In the lab, MoB2 (P6/mmm) shows a volume of 8.36 Å³/atom (diffraction). Within PBEsol, rhombohedral molybdenum diboride is found to have a volume of 9.0 Å³ per atom. Within PBEsol, TaAs2 (I4/mmm) is found to have a volume of 16.3 Å³ per atom. In the lab, MgAg3 (Pm-3m) shows a volume of 17.34 Å³/atom (diffraction). L12 MgAg3 was studied in EAM (force field), where its volume equals 18.2 Å³ per atom. In the lab, Au (Fm-3m) at ambient pressure shows a volume of 16.96 Å³/atom (diffraction). Within LDA, gold (6 GPa) is found to have a volume of 16.1 Å³ per atom. In the lab, Mg2GeO4 (Fd-3m) shows a volume of 10.01 Å³/atom (diffraction). Within PBEsol, Mg2GeO4 (Fd-3m) is found to have a volume of 10.1 Å³ per atom. RuC2 (Pmmn) was studied in PBEsol, where its volume equals 9.2 Å³ per atom. In experiments on C (Fd-3m), the volume is 5.67 Å³/atom (313 K, diffraction). C (Fd-3m) was studied in PBE, where its volume equals 5.7 Å³ per atom. CdMg2Bi2 (P-3m1) was studied in PBEsol, where its volume equals 28.2 Å³ per atom. Experiment gives YNbO4 (C2/c) a volume of 12.22 Å³/atom (diffraction). fergusonite yttrium orthoniobate (C2/c) was studied in PBEsol, where its volume equals 12.1 Å³ per atom. As measured, ScNi (Pm-3m) at ambient pressure has a volume of 15.94 Å³/atom (diffraction). ScNi (Pm-3m) (4 GPa) was studied in PBEsol, where its volume equals 14.8 Å³ per atom. Experiment gives unstrained La2O3 (Ia-3) a volume of 18.62 Å³/atom (diffraction). Within PBEsol, hexagonal La2O3 (P-3m1) (-1% uniaxial strain along [11-20]) is found to have a volume of 15.9 Å³ per atom. Co2IrAl3 (P-3m1) was studied in PET-OMAD-S (machine-learned potential), where its volume equals 12.1 Å³ per atom. Measurements on Rh (Fm-3m) find a volume of 13.75 Å³/atom (diffraction). metallic rhodium was studied in AM05, where its volume equals 13.5 Å³ per atom. Measurements on unstrained CaF2 (Fm-3m) find a volume of 13.59 Å³/atom (diffraction). cubic calcium difluoride ((001) biaxial strain, ε = +4.5%) was studied in PET-OMat-S (machine-learned potential), where its volume equals 15.0 Å³ per atom. In the lab, ScH2 (Fm-3m) shows a volume of 9.12 Å³/atom (diffraction). Within PBEsol, fluorite-type ScH2 (Fm-3m) is found to have a volume of 8.8 Å³ per atom. Within PBEsol, WMoN2 (P3m1) is found to have a volume of 11.5 Å³ per atom.